Relaxed structures from a DFT study of I on C's site in C (Fd-3m)

They can include metastable forms and reference structures, such as a clean host or a free molecule. Learned potentials proposed many of the starting structures, and made any amorphous part.

A periodic cell (C127I, charge -3), relaxed in HSE06 with forces of up to 0.65 eV/Å left:
128
Lattice="7.1195 -7.1195 0 7.1195 0 7.1195 0 -7.1195 7.1195" pbc="T T T"
C 4.894 -3.977 1.315
C 3.149 -2.221 1.317
C 1.439 -0.515 1.395
C 6.585 -5.653 1.464
C 4.006 -4.874 2.216
C 2.232 -3.095 2.208
C 7.625 -8.454 2.278
C 5.764 -6.572 2.332
C 6.7 -7.524 3.144
C 8.468 -5.761 3.1
C 3.124 -3.99 3.084
C 6.7 -3.965 3.114
C 1.349 -2.206 3.119
C 4.91 -2.21 3.095
C 3.124 -0.414 3.092
C 4.896 -5.734 3.157
C 7.581 -10.205 3.992
C 5.804 -8.431 4.015
C 9.326 -8.437 3.968
C 4.025 -6.643 4.005
C 7.581 -6.643 4.012
C 2.244 -4.87 3.983
C 5.793 -4.866 3.998
C 3.997 -3.109 3.962
C 4.91 -4.011 4.848
C 3.036 -2.235 4.809
C 4.798 -0.484 4.829
C 6.69 -9.327 4.894
C 4.914 -7.539 4.896
C 8.461 -7.542 4.887
C 3.159 -5.761 4.868
C 6.69 -5.752 4.893
C 10.243 -5.774 4.884
C 8.472 -3.986 4.882
C 1.362 -3.946 4.864
C 6.69 -2.217 4.876
C 10.965 -8.52 5.639
C 7.643 -11.935 5.717
C 2.3 -6.62 5.745
C 5.762 -3.148 5.704
C 5.805 -10.229 5.787
C 9.343 -10.207 5.751
C 4.029 -8.436 5.783
C 7.573 -8.434 5.78
C 9.343 -6.659 5.782
C 5.801 -6.647 5.782
C 4.029 -4.867 5.765
C 7.573 -4.862 5.782
C 12.523 -7.065 6.016
C 4.746 -2.29 6.431
C 1.556 -5.577 6.541
C 8.494 -2.229 6.644
C 6.706 -11.116 6.67
C 4.917 -9.33 6.669
C 8.463 -9.327 6.664
C 12.592 -8.303 6.725
C 10.209 -7.581 6.661
C 3.146 -7.538 6.669
C 6.689 -7.541 6.67
C 4.916 -5.753 6.666
C 8.46 -5.76 6.668
C 11.93 -5.837 6.706
C 3.153 -3.952 6.666
C 6.665 -3.966 6.659
C 10.254 -4.005 6.664
I 7.208 -14.036 7.1
C 9.412 -11.946 7.531
C 11.141 -10.186 7.515
C 5.769 -11.984 7.569
C 4.02 -10.223 7.554
C 7.58 -10.214 7.556
C 2.28 -8.464 7.563
C 5.801 -8.433 7.559
C 9.341 -8.439 7.555
C 11.087 -6.664 7.622
C 4.03 -6.645 7.557
C 7.573 -6.65 7.561
C 5.798 -4.862 7.554
C 9.346 -4.875 7.561
C 7.555 -3.069 7.552
C 13.078 -8.24 7.974
C 8.485 -11.094 8.441
C 6.693 -9.321 8.448
C 10.267 -9.304 8.437
C 4.916 -7.539 8.448
C 6.686 -5.757 8.449
C 3.144 -5.747 8.438
C 4.92 -3.954 8.431
C 8.452 -3.978 8.437
C 8.464 -7.543 8.452
C 10.22 -5.77 8.468
C 12.018 -7.477 8.628
C 6.72 -2.199 8.55
C 9.362 -13.772 9.321
C 11.154 -11.982 9.332
C 5.796 -10.212 9.33
C 9.373 -10.204 9.33
C 4.021 -8.435 9.329
C 7.575 -8.428 9.345
C 5.802 -6.65 9.345
C 9.352 -6.654 9.344
C 7.575 -4.871 9.338
C 7.573 -11.968 9.352
C 12.93 -10.212 9.359
C 11.129 -8.426 9.382
C 10.259 -11.101 10.228
C 8.481 -9.318 10.223
C 6.688 -7.536 10.243
C 10.25 -7.546 10.241
C 4.923 -5.759 10.236
C 8.479 -5.773 10.217
C 6.68 -3.98 10.23
C 12.032 -9.33 10.251
C 11.121 -13.774 11.099
C 9.357 -11.997 11.112
C 12.96 -12.009 11.14
C 7.577 -10.209 11.106
C 11.151 -10.228 11.136
C 5.784 -8.44 11.115
C 9.379 -8.429 11.111
C 7.592 -6.632 11.126
C 6.81 -5.676 11.943
C 12.042 -11.134 12.026
C 10.262 -9.333 12.012
C 8.507 -7.558 11.984
C 7.676 -8.52 12.826
C 11.132 -12.031 12.911
C 9.377 -10.24 12.902

A periodic cell (C127I, charge +3), relaxed in DD-RSH-CAM with forces of up to 0.17 eV/Å left:
128
Lattice="7.1195 -7.1195 0 7.1195 0 7.1195 0 -7.1195 7.1195" pbc="T T T"
C 4.865 -3.974 1.338
C 3.15 -2.258 1.34
C 6.478 -5.596 1.524
C 1.532 -0.649 1.538
C 3.991 -4.892 2.225
C 2.229 -3.131 2.227
C 7.566 -8.516 2.285
C 5.724 -6.674 2.282
C 6.676 -7.566 3.138
C 4.865 -5.779 3.144
C 8.454 -5.788 3.136
C 3.118 -4.006 3.112
C 6.672 -3.974 3.144
C 1.345 -2.259 3.146
C 4.899 -2.225 3.112
C 3.15 -0.453 3.146
C 7.56 -10.235 4.002
C 5.778 -8.46 4.01
C 9.349 -8.459 4.019
C 4.005 -6.678 4.002
C 7.564 -6.676 4.02
C 2.229 -4.891 3.986
C 5.782 -4.892 4.017
C 4.007 -3.115 4.003
C 6.676 -9.342 4.895
C 4.898 -7.564 4.895
C 8.457 -7.567 4.902
C 3.15 -5.777 4.859
C 6.675 -5.784 4.902
C 10.232 -5.786 4.895
C 1.345 -3.972 4.859
C 4.899 -4.005 4.893
C 8.454 -4.007 4.895
C 6.672 -2.256 4.862
C 3.118 -2.225 4.893
C 4.866 -0.451 4.861
C 7.565 -11.953 5.72
C 2.285 -6.667 5.72
C 5.778 -10.227 5.777
C 9.349 -10.218 5.779
C 4.009 -8.459 5.779
C 7.562 -8.452 5.785
C 11.11 -8.457 5.78
C 5.787 -6.677 5.785
C 9.341 -6.673 5.785
C 4.021 -4.891 5.778
C 7.565 -4.898 5.785
C 5.782 -3.129 5.78
C 1.532 -5.582 6.467
C 6.478 -0.634 6.481
C 6.675 -11.1 6.671
C 4.898 -9.342 6.673
C 8.457 -9.336 6.671
C 3.139 -7.563 6.675
C 6.677 -7.563 6.674
C 10.227 -7.566 6.671
C 4.905 -5.784 6.671
C 8.454 -5.787 6.674
C 11.99 -5.784 6.672
C 3.15 -3.972 6.665
C 6.675 -4.014 6.672
C 10.232 -4.007 6.673
C 4.866 -2.256 6.667
C 8.453 -2.248 6.675
I 7.576 -13.794 7.562
C 5.724 -11.956 7.563
C 9.405 -11.953 7.554
C 4.005 -10.235 7.56
C 7.563 -10.218 7.561
C 11.124 -10.234 7.565
C 2.285 -8.516 7.571
C 5.787 -8.452 7.56
C 9.341 -8.452 7.563
C 12.843 -8.513 7.561
C 4.021 -6.675 7.562
C 7.564 -6.675 7.562
C 11.107 -6.675 7.562
C 5.787 -4.898 7.564
C 9.341 -4.898 7.561
C 7.563 -3.131 7.563
C 8.453 -11.102 8.449
C 3.139 -5.787 8.45
C 6.675 -9.336 8.452
C 10.232 -9.343 8.451
C 4.905 -7.566 8.453
C 8.454 -7.563 8.45
C 11.99 -7.565 8.452
C 6.677 -5.786 8.45
C 10.227 -5.784 8.453
C 4.897 -4.008 8.451
C 8.457 -4.014 8.454
C 6.676 -2.249 8.453
C 11.129 -12.011 9.346
C 5.782 -10.221 9.345
C 9.346 -10.228 9.345
C 12.897 -10.242 9.347
C 4.021 -8.459 9.346
C 7.565 -8.452 9.339
C 11.115 -8.46 9.347
C 5.787 -6.673 9.339
C 9.341 -6.676 9.339
C 7.562 -4.897 9.339
C 9.405 -13.802 9.405
C 7.557 -11.956 9.402
C 10.234 -11.124 10.232
C 8.454 -9.342 10.229
C 12.012 -9.346 10.233
C 6.675 -7.565 10.223
C 10.232 -7.564 10.23
C 4.897 -5.786 10.229
C 8.457 -5.783 10.223
C 6.676 -4.007 10.229
C 11.124 -13.791 11.123
C 9.346 -12.011 11.129
C 12.897 -12.009 11.114
C 7.566 -10.234 11.122
C 11.121 -10.235 11.122
C 5.782 -8.457 11.108
C 9.346 -8.458 11.115
C 7.563 -6.673 11.105
C 12.012 -11.123 12.01
C 10.234 -9.345 12.011
C 8.453 -7.562 11.988
C 6.675 -5.784 11.987
C 12.843 -13.794 12.843
C 7.557 -8.513 12.842
C 11.114 -12.009 12.897
C 9.346 -10.241 12.898

A periodic cell (C127I, charge +2, net moment 1 μB), relaxed in DD-RSH-CAM with forces of up to 0.70 eV/Å left:
128
Lattice="7.1195 -7.1195 0 7.1195 0 7.1195 0 -7.1195 7.1195" pbc="T T T"
C 4.856 -3.961 1.34
C 3.146 -2.255 1.338
C 1.579 -0.643 1.535
C 6.465 -5.492 1.569
C 3.984 -4.883 2.234
C 2.226 -3.127 2.233
C 7.589 -8.509 2.285
C 5.724 -6.631 2.29
C 6.683 -7.549 3.133
C 8.453 -5.778 3.138
C 3.109 -4.004 3.12
C 4.893 -2.219 3.115
C 4.854 -5.768 3.159
C 6.674 -3.959 3.158
C 1.342 -2.258 3.154
C 3.145 -0.443 3.15
C 7.559 -10.237 4.013
C 9.346 -8.456 4.023
C 5.782 -8.447 4.007
C 3.993 -6.669 4.015
C 7.564 -6.666 4.022
C 2.219 -4.891 4.001
C 5.775 -4.882 4.026
C 3.999 -3.112 4.008
C 6.675 -9.336 4.897
C 4.896 -7.557 4.897
C 8.455 -7.561 4.905
C 3.125 -5.783 4.883
C 6.672 -5.777 4.905
C 10.234 -5.781 4.898
C 1.331 -3.984 4.88
C 4.888 -4.005 4.901
C 8.454 -4.002 4.898
C 6.674 -2.262 4.856
C 3.109 -2.224 4.9
C 4.857 -0.445 4.858
C 7.555 -11.972 5.748
C 5.778 -10.22 5.782
C 9.338 -10.225 5.787
C 4.009 -8.451 5.782
C 11.104 -8.457 5.78
C 7.561 -8.447 5.789
C 2.252 -6.673 5.751
C 5.783 -6.67 5.789
C 9.341 -6.669 5.789
C 4.004 -4.892 5.788
C 7.563 -4.893 5.789
C 5.775 -3.129 5.778
C 6.473 -0.669 6.394
C 1.464 -5.64 6.535
C 6.669 -11.094 6.679
C 4.895 -9.336 6.677
C 8.453 -9.333 6.676
C 3.134 -7.563 6.679
C 6.674 -7.558 6.677
C 10.228 -7.561 6.674
C 4.898 -5.78 6.676
C 8.453 -5.781 6.677
C 12.003 -5.783 6.679
C 3.125 -3.987 6.679
C 6.672 -4.009 6.673
C 10.234 -4.003 6.677
C 4.855 -2.263 6.665
C 8.454 -2.243 6.673
C 12.844 -8.514 7.528
I 7.47 -13.866 7.643
C 9.372 -11.974 7.568
C 5.723 -11.932 7.581
C 4 -10.228 7.567
C 7.56 -10.213 7.567
C 11.112 -10.239 7.565
C 2.29 -8.509 7.575
C 5.784 -8.446 7.565
C 9.34 -8.446 7.566
C 4.014 -6.671 7.567
C 7.562 -6.67 7.566
C 11.111 -6.668 7.563
C 5.783 -4.893 7.566
C 9.341 -4.893 7.565
C 7.564 -3.127 7.562
C 12.005 -7.548 8.444
C 6.682 -2.237 8.444
C 8.45 -11.093 8.461
C 6.671 -9.33 8.458
C 10.234 -9.335 8.453
C 4.9 -7.562 8.457
C 8.453 -7.558 8.454
C 3.133 -5.783 8.458
C 6.674 -5.782 8.454
C 10.228 -5.778 8.457
C 4.895 -4.002 8.453
C 8.456 -4.009 8.457
C 11.128 -12.006 9.347
C 9.347 -10.219 9.348
C 12.902 -10.231 9.343
C 7.562 -8.446 9.342
C 11.124 -8.447 9.343
C 5.783 -6.67 9.342
C 9.34 -6.67 9.342
C 7.561 -4.893 9.342
C 9.408 -13.799 9.403
C 7.552 -11.925 9.416
C 5.776 -10.212 9.354
C 4.015 -8.455 9.351
C 10.236 -11.117 10.235
C 8.453 -9.337 10.232
C 12.017 -9.336 10.231
C 6.671 -7.562 10.226
C 10.234 -7.557 10.231
C 4.895 -5.781 10.232
C 8.453 -5.78 10.229
C 6.675 -4.001 10.231
C 11.12 -13.79 11.124
C 9.347 -12.006 11.132
C 12.898 -12.006 11.116
C 7.561 -10.23 11.126
C 11.124 -10.227 11.123
C 5.776 -8.458 11.108
C 9.347 -8.452 11.115
C 7.56 -6.672 11.109
C 12.015 -11.117 12.013
C 10.236 -9.339 12.013
C 8.451 -7.566 11.989
C 6.67 -5.783 11.99
C 12.845 -13.804 12.829
C 7.553 -8.52 12.821
C 11.121 -12.007 12.903
C 9.347 -10.237 12.901

A periodic cell (C127I, charge +1), relaxed in DD-RSH-CAM:
128
Lattice="7.1195 -7.1195 0 7.1195 0 7.1195 0 -7.1195 7.1195" pbc="T T T"
I 7.383 -6.813 0.594
C 4.852 -3.957 1.338
C 3.151 -2.259 1.337
C 1.626 -0.643 1.534
C 6.468 -5.438 1.57
C 3.983 -4.88 2.236
C 2.228 -3.129 2.235
C 7.611 -8.508 2.284
C 5.725 -6.606 2.29
C 6.688 -7.542 3.127
C 8.455 -5.775 3.132
C 3.107 -4.005 3.123
C 4.893 -2.218 3.115
C 4.851 -5.759 3.163
C 6.675 -3.953 3.163
C 1.348 -2.261 3.156
C 3.15 -0.442 3.154
C 7.562 -10.24 4.017
C 9.347 -8.458 4.024
C 5.786 -8.443 4.003
C 3.989 -6.665 4.019
C 7.567 -6.663 4.018
C 2.215 -4.895 4.007
C 5.772 -4.878 4.028
C 3.997 -3.113 4.01
C 6.675 -2.267 4.85
C 6.676 -9.335 4.895
C 4.896 -7.556 4.896
C 8.456 -7.559 4.903
C 3.115 -5.787 4.893
C 6.673 -5.776 4.903
C 10.237 -5.78 4.897
C 1.325 -3.994 4.89
C 4.886 -4.006 4.903
C 8.456 -4.001 4.896
C 3.107 -2.227 4.902
C 4.853 -0.443 4.854
C 7.551 -11.988 5.764
C 5.781 -10.219 5.782
C 9.334 -10.231 5.791
C 11.103 -8.46 5.777
C 4.01 -8.449 5.781
C 7.562 -8.446 5.787
C 2.236 -6.677 5.766
C 5.784 -6.669 5.787
C 9.343 -6.668 5.787
C 3.998 -4.895 5.792
C 7.564 -4.891 5.787
C 5.773 -3.131 5.775
C 6.476 -0.672 6.341
C 1.423 -5.68 6.576
C 6.667 -11.094 6.682
C 4.895 -9.335 6.675
C 8.452 -9.333 6.677
C 3.133 -7.565 6.679
C 6.675 -7.557 6.676
C 10.23 -7.56 6.673
C 4.897 -5.781 6.677
C 8.455 -5.78 6.676
C 12.01 -5.783 6.679
C 3.115 -3.997 6.683
C 6.673 -4.008 6.671
C 10.237 -4.002 6.675
C 4.852 -2.268 6.657
C 8.457 -2.239 6.669
C 12.845 -8.514 7.504
C 9.356 -11.989 7.573
C 5.724 -11.917 7.59
C 4 -10.228 7.568
C 7.56 -10.213 7.568
C 11.109 -10.242 7.562
C 2.304 -8.509 7.58
C 5.784 -8.446 7.565
C 9.342 -8.446 7.565
C 4.013 -6.671 7.567
C 7.563 -6.669 7.564
C 11.116 -6.666 7.561
C 5.784 -4.892 7.564
C 9.343 -4.892 7.564
C 7.567 -3.123 7.559
C 12.011 -7.542 8.438
C 6.688 -2.233 8.438
C 8.449 -11.093 8.464
C 6.671 -9.329 8.459
C 10.236 -9.334 8.452
C 4.9 -7.561 8.457
C 8.454 -7.558 8.454
C 3.132 -5.784 8.46
C 6.675 -5.781 8.453
C 10.23 -5.777 8.456
C 4.896 -4 8.451
C 8.457 -4.008 8.455
C 11.129 -12.005 9.345
C 9.348 -10.218 9.345
C 12.906 -10.228 9.339
C 7.563 -8.446 9.342
C 11.128 -8.443 9.338
C 5.784 -6.669 9.341
C 9.342 -6.669 9.342
C 7.562 -4.892 9.342
C 9.421 -13.805 9.403
C 7.547 -11.908 9.416
C 5.774 -10.208 9.356
C 4.017 -8.457 9.352
C 10.238 -11.115 10.233
C 8.456 -9.336 10.232
C 12.021 -9.332 10.227
C 6.671 -7.563 10.226
C 10.237 -7.556 10.23
C 4.895 -5.78 10.231
C 8.453 -5.782 10.229
C 6.676 -4 10.231
C 11.121 -13.791 11.124
C 9.348 -12.005 11.129
C 12.901 -12.006 11.115
C 7.561 -10.229 11.126
C 11.127 -10.225 11.12
C 5.774 -8.46 11.105
C 9.348 -8.45 11.113
C 7.561 -6.672 11.11
C 12.017 -11.116 12.012
C 10.238 -9.338 12.01
C 8.45 -7.569 11.989
C 6.667 -5.786 11.991
C 12.846 -13.813 12.816
C 7.549 -8.521 12.805
C 11.126 -12.008 12.903
C 9.349 -10.235 12.9

A periodic cell (C127I, net moment 1 μB), relaxed in DD-RSH-CAM with forces of up to 0.18 eV/Å left:
128
Lattice="7.1195 -7.1195 0 7.1195 0 7.1195 0 -7.1195 7.1195" pbc="T T T"
C 4.91 -3.974 1.34
C 3.166 -2.254 1.319
C 6.584 -5.617 1.488
C 1.582 -0.561 1.534
C 7.621 -8.49 2.249
C 4.028 -4.907 2.213
C 2.255 -3.134 2.21
C 5.781 -6.664 2.251
C 6.718 -7.568 3.111
C 4.907 -5.804 3.123
C 8.518 -5.804 3.134
C 3.141 -4.033 3.093
C 6.725 -4.021 3.12
C 1.368 -2.254 3.118
C 4.925 -2.29 3.063
C 3.223 -0.469 3.175
C 7.606 -10.235 3.991
C 5.822 -8.46 3.993
C 9.384 -8.483 4.007
C 4.037 -6.689 3.991
C 7.611 -6.69 4.005
C 2.259 -4.907 3.983
C 5.819 -4.922 3.998
C 4.026 -3.162 3.981
C 6.711 -2.335 4.801
C 6.716 -9.345 4.885
C 4.932 -7.575 4.885
C 8.501 -7.582 4.892
C 3.17 -5.804 4.861
C 6.716 -5.806 4.889
C 10.316 -5.818 4.92
C 1.39 -3.974 4.864
C 4.926 -4.047 4.879
C 8.507 -4.036 4.89
C 3.113 -2.289 4.879
C 4.94 -0.742 4.892
C 7.664 -11.924 5.733
C 2.296 -6.663 5.737
C 9.376 -10.255 5.773
C 5.825 -10.225 5.78
C 11.085 -8.593 5.761
C 4.038 -8.46 5.777
C 7.606 -8.463 5.779
C 5.824 -6.692 5.778
C 9.393 -6.697 5.783
C 4.044 -4.922 5.774
C 7.606 -4.92 5.777
C 5.804 -3.176 5.76
C 5.969 -0.597 5.908
C 1.533 -5.621 6.541
C 8.445 -2.229 6.645
C 6.727 -11.092 6.679
C 8.498 -9.353 6.668
C 4.932 -9.345 6.669
C 3.158 -7.568 6.671
C 6.716 -7.578 6.669
C 10.277 -7.597 6.652
C 4.937 -5.806 6.669
C 8.498 -5.804 6.667
C 12.054 -5.698 6.717
C 3.167 -4.02 6.677
C 6.707 -4.036 6.659
C 10.261 -3.997 6.668
C 4.852 -2.335 6.664
I 7.438 -14.031 7.395
C 12.802 -8.487 7.461
C 11.161 -6.675 7.541
C 7.581 -3.125 7.536
C 9.421 -11.998 7.566
C 5.778 -11.924 7.617
C 11.146 -10.29 7.569
C 4.036 -10.235 7.561
C 7.61 -10.228 7.565
C 2.296 -8.49 7.576
C 5.825 -8.463 7.56
C 9.386 -8.47 7.558
C 4.051 -6.69 7.566
C 7.604 -6.691 7.559
C 5.823 -4.92 7.56
C 9.374 -4.901 7.551
C 10.272 -9.368 8.449
C 8.494 -7.581 8.447
C 12.023 -7.571 8.422
C 6.715 -5.804 8.45
C 10.264 -5.794 8.435
C 8.482 -4.013 8.435
C 6.693 -2.23 8.4
C 8.5 -11.129 8.453
C 6.715 -9.353 8.451
C 4.939 -7.582 8.453
C 3.182 -5.804 8.471
C 4.937 -4.036 8.459
C 5.818 -10.257 9.329
C 9.388 -10.251 9.343
C 12.939 -10.236 9.322
C 4.052 -8.483 9.338
C 7.603 -8.471 9.34
C 11.151 -8.463 9.329
C 5.828 -6.698 9.348
C 9.375 -6.685 9.33
C 7.597 -4.901 9.329
C 9.469 -13.817 9.424
C 7.61 -11.998 9.377
C 11.183 -12.043 9.365
C 10.286 -11.144 10.239
C 8.496 -9.368 10.224
C 12.053 -9.347 10.218
C 6.699 -7.596 10.229
C 10.266 -7.577 10.219
C 8.483 -5.793 10.216
C 6.715 -3.998 10.215
C 4.967 -5.818 10.268
C 5.804 -8.596 11.038
C 9.411 -12.043 11.137
C 12.958 -11.997 11.118
C 7.615 -10.292 11.101
C 11.163 -10.236 11.118
C 9.373 -8.464 11.106
C 7.587 -6.673 11.115
C 11.248 -13.857 11.202
C 12.057 -11.116 12.01
C 10.265 -9.347 12.006
C 8.469 -7.57 11.975
C 6.768 -5.696 12.009
C 7.495 -8.479 12.749
C 11.162 -11.996 12.912
C 9.365 -10.235 12.893
C 13.165 -13.455 13.118

A periodic cell (C127I, charge -1, net moment 2 μB), relaxed in DD-RSH-CAM with forces of up to 0.21 eV/Å left:
128
Lattice="7.1195 -7.1195 0 7.1195 0 7.1195 0 -7.1195 7.1195" pbc="T T T"
C 4.907 -3.977 1.332
C 3.16 -2.256 1.312
C 6.572 -5.617 1.482
C 1.576 -0.565 1.521
C 4.031 -4.909 2.216
C 2.256 -3.136 2.213
C 7.628 -8.491 2.264
C 5.782 -6.663 2.263
C 4.918 -2.301 3.041
C 6.723 -7.566 3.116
C 4.906 -5.803 3.13
C 8.514 -5.805 3.128
C 3.143 -4.033 3.097
C 6.723 -4.026 3.113
C 1.378 -2.254 3.128
C 3.212 -0.466 3.159
C 7.613 -10.236 4
C 5.824 -8.459 4.001
C 9.395 -8.481 4.014
C 4.032 -6.687 4.001
C 7.613 -6.689 4.009
C 2.261 -4.905 3.988
C 5.819 -4.919 4.003
C 4.03 -3.16 3.983
C 6.699 -2.337 4.785
C 4.931 -0.724 4.825
C 6.72 -9.344 4.89
C 4.931 -7.575 4.89
C 8.507 -7.58 4.894
C 3.165 -5.803 4.871
C 6.718 -5.804 4.893
C 10.316 -5.82 4.911
C 1.402 -3.968 4.874
C 4.928 -4.039 4.887
C 8.503 -4.036 4.887
C 3.134 -2.28 4.893
C 7.675 -11.917 5.742
C 2.283 -6.666 5.746
C 6.027 -0.517 5.682
C 5.826 -10.224 5.783
C 9.389 -10.248 5.779
C 11.12 -8.565 5.768
C 4.034 -8.46 5.779
C 7.611 -8.462 5.782
C 5.824 -6.69 5.781
C 9.4 -6.697 5.783
C 4.043 -4.919 5.779
C 7.606 -4.918 5.779
C 5.814 -3.16 5.767
C 1.508 -5.646 6.569
C 8.433 -2.234 6.647
C 6.73 -11.091 6.68
C 8.505 -9.35 6.671
C 4.93 -9.346 6.668
C 3.151 -7.57 6.671
C 6.718 -7.577 6.669
C 10.293 -7.592 6.653
C 4.936 -5.804 6.672
C 8.502 -5.804 6.667
C 12.055 -5.703 6.71
C 3.168 -4.02 6.684
C 6.709 -4.031 6.663
C 10.258 -4 6.665
C 4.895 -2.3 6.695
I 7.368 -14.096 7.368
C 11.178 -6.688 7.544
C 7.579 -3.127 7.546
C 9.415 -12.004 7.568
C 5.778 -11.93 7.613
C 11.154 -10.284 7.567
C 4.032 -10.238 7.557
C 7.612 -10.228 7.565
C 12.803 -8.586 7.644
C 2.287 -8.489 7.575
C 5.824 -8.463 7.558
C 9.394 -8.469 7.559
C 4.045 -6.691 7.563
C 7.608 -6.69 7.558
C 5.823 -4.918 7.562
C 9.378 -4.905 7.554
C 6.715 -9.354 8.447
C 4.936 -7.582 8.448
C 8.499 -7.581 8.445
C 6.716 -5.803 8.448
C 10.274 -5.801 8.436
C 8.484 -4.015 8.439
C 8.498 -11.133 8.453
C 10.274 -9.368 8.454
C 12.024 -7.599 8.462
C 3.176 -5.805 8.47
C 4.939 -4.036 8.465
C 6.685 -2.256 8.46
C 5.814 -10.262 9.317
C 9.387 -10.252 9.341
C 4.045 -8.487 9.327
C 7.605 -8.469 9.335
C 5.828 -6.696 9.34
C 9.38 -6.686 9.332
C 7.599 -4.901 9.331
C 9.456 -13.824 9.409
C 7.602 -12.004 9.368
C 11.18 -12.042 9.362
C 12.947 -10.257 9.356
C 11.141 -8.463 9.355
C 10.284 -11.144 10.239
C 8.495 -9.369 10.222
C 12.051 -9.352 10.235
C 6.698 -7.595 10.216
C 10.259 -7.579 10.232
C 8.487 -5.79 10.213
C 6.717 -4.005 10.229
C 4.967 -5.814 10.26
C 5.791 -8.606 11
C 9.407 -12.044 11.132
C 12.961 -11.991 11.119
C 7.61 -10.293 11.095
C 11.159 -10.237 11.127
C 9.368 -8.462 11.108
C 7.591 -6.66 11.107
C 11.239 -13.856 11.171
C 12.056 -11.117 12.013
C 10.258 -9.347 12.011
C 8.468 -7.567 11.963
C 6.782 -5.655 12.004
C 7.449 -8.441 12.702
C 11.159 -12 12.912
C 9.354 -10.236 12.896
C 13.169 -13.425 13.089

A periodic cell (C127I, charge -1), relaxed in DD-RSH-CAM:
128
Lattice="7.1195 -7.1195 0 7.1195 0 7.1195 0 -7.1195 7.1195" pbc="T T T"
C 4.921 -3.998 1.334
C 3.172 -2.262 1.328
C 6.596 -5.692 1.456
C 1.53 -0.575 1.505
C 4.037 -4.916 2.22
C 2.262 -3.143 2.224
C 7.623 -8.508 2.28
C 5.778 -6.677 2.277
C 4.907 -2.315 3.027
C 6.718 -7.577 3.136
C 4.911 -5.806 3.139
C 8.509 -5.813 3.129
C 3.149 -4.037 3.105
C 6.725 -4.032 3.113
C 1.38 -2.257 3.139
C 3.199 -0.471 3.145
C 7.616 -10.236 4.006
C 5.82 -8.465 4.015
C 9.394 -8.481 4.018
C 4.034 -6.689 4.008
C 7.611 -6.694 4.017
C 2.267 -4.903 3.989
C 5.823 -4.919 4.01
C 4.033 -3.163 3.985
C 6.674 -2.316 4.771
C 4.9 -0.722 4.793
C 6.72 -9.349 4.898
C 4.928 -7.578 4.9
C 8.507 -7.583 4.901
C 3.168 -5.801 4.874
C 6.718 -5.804 4.901
C 10.311 -5.822 4.911
C 1.411 -3.962 4.876
C 4.934 -4.033 4.895
C 8.504 -4.031 4.9
C 3.141 -2.277 4.897
C 7.683 -11.905 5.739
C 2.283 -6.662 5.743
C 5.825 -10.23 5.788
C 9.396 -10.243 5.78
C 11.126 -8.554 5.77
C 4.029 -8.465 5.786
C 7.61 -8.465 5.788
C 5.823 -6.692 5.787
C 9.399 -6.697 5.787
C 4.049 -4.914 5.782
C 7.609 -4.915 5.786
C 5.826 -3.146 5.773
C 1.51 -5.641 6.565
C 6.734 -11.096 6.683
C 4.93 -9.352 6.673
C 8.508 -9.352 6.674
C 3.143 -7.58 6.675
C 6.718 -7.579 6.674
C 10.294 -7.592 6.657
C 4.937 -5.803 6.675
C 8.503 -5.805 6.672
C 12.051 -5.708 6.701
C 3.18 -4.008 6.684
C 6.72 -4.023 6.67
C 10.273 -4.019 6.666
C 4.928 -2.264 6.694
C 8.523 -2.308 6.727
I 7.363 -14.132 7.295
C 5.786 -11.954 7.609
C 9.42 -12 7.565
C 4.042 -10.251 7.562
C 11.171 -10.263 7.572
C 7.614 -10.231 7.567
C 2.295 -8.529 7.587
C 5.823 -8.468 7.559
C 9.396 -8.468 7.562
C 4.041 -6.694 7.562
C 7.608 -6.691 7.561
C 11.18 -6.694 7.55
C 5.827 -4.913 7.563
C 9.383 -4.912 7.561
C 7.606 -3.136 7.568
C 12.862 -8.521 7.652
C 6.717 -9.358 8.447
C 4.932 -7.584 8.445
C 8.5 -7.581 8.447
C 6.718 -5.8 8.448
C 10.277 -5.807 8.441
C 8.499 -11.138 8.454
C 10.276 -9.366 8.459
C 12.021 -7.597 8.486
C 3.17 -5.807 8.466
C 4.942 -4.031 8.466
C 8.485 -4.029 8.457
C 6.7 -2.263 8.479
C 5.818 -10.276 9.314
C 9.385 -10.254 9.347
C 4.044 -8.494 9.324
C 7.603 -8.469 9.332
C 5.823 -6.694 9.331
C 9.381 -6.687 9.335
C 7.603 -4.902 9.335
C 9.434 -13.827 9.396
C 7.607 -12.028 9.362
C 11.176 -12.041 9.362
C 12.944 -10.256 9.36
C 11.136 -8.468 9.367
C 10.28 -11.145 10.244
C 8.491 -9.367 10.227
C 12.047 -9.356 10.246
C 6.691 -7.59 10.197
C 10.254 -7.582 10.243
C 8.491 -5.78 10.207
C 6.718 -4.003 10.231
C 4.964 -5.814 10.257
C 5.76 -8.617 10.969
C 9.402 -12.044 11.136
C 12.958 -11.983 11.118
C 7.612 -10.281 11.105
C 11.152 -10.237 11.135
C 9.352 -8.461 11.123
C 7.598 -6.628 11.078
C 11.222 -13.856 11.157
C 8.447 -7.534 11.944
C 12.052 -11.117 12.016
C 10.25 -9.351 12.025
C 6.792 -5.628 11.997
C 7.266 -8.265 12.553
C 6.043 -7.572 12.664
C 11.161 -12.009 12.913
C 9.369 -10.25 12.927
C 13.147 -13.401 13.064
